Calculated properties

Crystal & Symmetry & Functional & Remark & Result & experimental value \\
\hline
terbium iron garnet (Tb₃Fe₅O₁₂) & - & DFT (LDA) & - & G_iso 72.6 GPa; E (polycrystalline average) 191 GPa; aggregate Poisson's ratio 0.318; elastic modulus C11 275 GPa; elastic modulus C12 125 GPa; elastic modulus C13 125 GPa & - \\
NaCl-type NaBr & - & LAK & - & cell length a 5.910 Å & a = 5.96 Å (cubic, single crystal) \\
BaGa4Se7 & Pc & B3LYP & - & calculated minimum vertical gap between the valence and conduction bands 2.58 eV & band gap 2.64 eV \\
hexagonal close-packed Os & - & r2SCAN0 & - & G_iso 324 GPa; E (polycrystalline average) 794 GPa; aggregate Poisson's ratio 0.224; elastic modulus C11 891 GPa; elastic modulus C12 252 GPa; elastic modulus C13 261 GPa & shear modulus 275.2 GPa (single crystal, Hill average of measured single-crystal constants), Young's modulus 620 GPa (hexagonal, 298 K), Poisson's ratio 0.25 (hcp), C11 749.5 GPa (single crystal, 300 K), C12 229.9 GPa (single crystal, 300 K), C13 217.8 GPa (single crystal, 300 K) \\
rhombohedral GaF₃ & R3̄c, rhombohedral & PBE+D3 & - & cell length a 5.003 Å; c-axis lattice parameter 13.261 Å & a = 5, c = 12.97 Å (VF3 type) \\
monoclinic Pb₃Bi(PO₄)₃ & Cc, monoclinic & r2SCAN+D3 & - & formation energy from the elements -2.10 eV per atom & - \\
bixbyite In₂O₃ & Ia3̄, cubic & PBE+D3 & - & G_iso 57.8 GPa; E (polycrystalline average) 154 GPa; aggregate Poisson's ratio 0.330; elastic modulus C11 228 GPa; elastic modulus C12 112 GPa; elastic modulus C13 112 GPa & In2O3 (phase not stated): Young's modulus 160.03 GPa (film, 298 K, crystallised by plasma bombardment at -800 V bias, on glass, 30 nm indentation depth, nanoindentation) \\
orthorhombic Ba₂YGaTe₅ & Cmc2₁, orthorhombic & RPBE & - & atomic volume 38.6 Å³/atom & volume 34.73 Å³/atom (153 K, diffraction) \\
tetragonal GdRh₂Si₂ & I4/mmm, tetragonal & hybrid DFT (HSE06) & - & local spin moment on Gd 7.14 Bohr magnetons & - \\
orthorhombic GdScS₃ & Pnma, orthorhombic & LAK & in its own antiferromagnetic order & net magnetic moment μ 0.00 μ_B/atom & - \\
orthorhombic CsHoZnTe₃ & Cmcm, orthorhombic & HSE06, corrected for spin-orbit coupling & - & formation energy from the elements -1.28 eV per atom & - \\
cubic perovskite KMgF₃ & - & BEEF-vdW & the highest polar mode's & Γ-point TO mode frequency 409 cm^-1 & - \\